First-principles data

EuCu$_4$As$_2$ in R$\bar{3}$m was studied in r2SCAN+rVV10, where its volume equals 16 Å³ per atom. In experiments on it, the volume is 16.71 Å³/atom (diffraction). Within PBE, TiS in R-3m is found to have a shear modulus of 78 GPa and a Young's modulus of 194 GPa. NpOs$_2$Si$_2$ in I4/mmm was studied in r2SCAN, where its density equals 13.23 g/cm³, its energy above competing phases equals -107 meV/atom, its cohesive energy equals 6.69 eV/atom and its states at Fermi level equals 0.48 per eV per atom. Li7Y3Ag2P6 in P31m was studied in r2SCAN+rVV10, where its formation energy equals -1.0 eV per atom. KCu$_3$S$_2$ in C2/m was studied in r2SCAN, where its magnetic moment equals 0.0 μB per atom. Within HSEsol, Cs$_2$SnI$_2$Cl$_2$ in Pbam is found to have a computed least direct gap of 3.41 eV, a computed band gap with spin-orbit coupling of 3.00 eV, a density of 3.99 g/cm³ and an energy above competing phases of 13 meV/atom. As measured, Cs2SnI2Cl2 (I4/mmm) has an optical gap of 2.62 eV (powder, diffuse reflectance) and an optical gap of 2.62 eV. Within PBE, TmNiGe2 in Immm is found to have a density of 8.87 g/cm³, an energy above competing phases of -31 meV/atom and a states at Fermi level of 0.38 per eV per atom. HfIr2Pt in P4/mmm was studied in PBE, where its bulk modulus equals 264 GPa. Within r2SCAN, Mn$_2$Ni$_3$Sb$_2$ in I$\bar{4}$2d is found to have a density of 8.32 g/cm³, an energy above competing phases of 68 meV/atom, a cohesive energy of 3.91 eV/atom and a states at Fermi level of 0.45 per eV per atom. Within r2SCAN+D4, Ti3Ir3Bi2Sb in P3m1 is found to have a volume of 20 Å³ per atom. Within r2SCAN+rVV10, In(TeO$_3$)Br in P2$_1$/c is found to have a computed band gap of 3.4 eV. Within r2SCAN, hexagonal FeSe in P6$_3$/mmc is found to have a magnetic moment of 0.0 μB per atom. Rb$_2$Cr$_3$O$_6$ in P$\bar{3}$1m was studied in PBE+U (remark: the magnetic order is undecided), where its magnetic moment equals 0.7 μB per atom. Within r2SCAN, Gd$_2$Cl$_3$ in C2/m is found to have a formation energy of -2.1 eV per atom. GdMnB$_2$ in Pnma was studied in r2SCAN, where its magnetic moment equals 1.2 μB per atom. V3Re3Si2B in P-62m was studied in r2SCAN, where its bulk modulus equals 278 GPa. Gd2OSe2 in Pnma was studied in HSE06, where its computed least direct gap equals 2.45 eV. Within PBE, NaSrLuCl6 in R3 is found to have a density of 2.96 g/cm³, an energy above competing phases of 19 meV/atom and a cohesive energy of 3.97 eV/atom. Within r2SCAN, Sr$_2$(HF$_2$)F$_5$ in P$\bar{3}$m1 is found to have a magnetic moment of 0.0 μB per atom. Cu$_2$HgCl$_4$ in P$\bar{4}$2m was studied in HSE06, where its computed band gap equals 1.7 eV. Within r2SCAN, LaPdAu in Pnma is found to have a density of 10.88 g/cm³, an energy above competing phases of 11 meV/atom, a cohesive energy of 4.70 eV/atom and a states at Fermi level of 0.46 per eV per atom. Ge$_2$H$_7$Cl$_3$ in P1 was studied in r2SCAN+D4, where its formation energy equals -0.3 eV per atom. AuGa3 in P4/nmm was studied in r2SCAN, where its density equals 8.81 g/cm³, its energy above competing phases equals 62 meV/atom, its cohesive energy equals 3.09 eV/atom and its states at Fermi level equals 0.30 per eV per atom. RbCN in R3m was studied in r2SCAN, where its density equals 2.83 g/cm³, its energy above competing phases equals 111 meV/atom and its cohesive energy equals 4.74 eV/atom. As measured, RbCN (cubic, Fm-3m) has a density of 2.32 g/cm³.